[DFT-PBEsol] Zr2BBi (space group P63/mmc): average volume per atom = 19 Å³ per atom
[r²SCAN+rVV10] Be(OH)2 (space group P212121): average volume per atom = 7 Å³ per atom [experiment: volume = 7.36 Å³/atom (5 K, diffraction)]
[r²SCAN+rVV10] TaGa₂N₂ (space group P6₃/mmc): average volume per atom = 14 Å³ per atom
[DFT-r2SCAN] PdRb₂F₆ (space group Fm3̄m): average volume per atom = 17 Å³ per atom [experiment: volume = 17.48 Å³/atom (diffraction)]
[DFT-r2SCAN] Na₃ScB₂O₆ (space group P3̄m1): average volume per atom = 12 Å³ per atom [experiment: Na3ScB2O6 (P21/c): volume = 11.13 Å³/atom (153 K, diffraction)]
[r²SCAN+rVV10] RbKSe2 (space group P-62m): average volume per atom = 36 Å³ per atom
[DFT-r2SCAN] TiRuB (space group P-62m): average volume per atom = 11 Å³ per atom
[DFT-r2SCAN] RuY₃As₂ (space group P3̄m1): average volume per atom = 24 Å³ per atom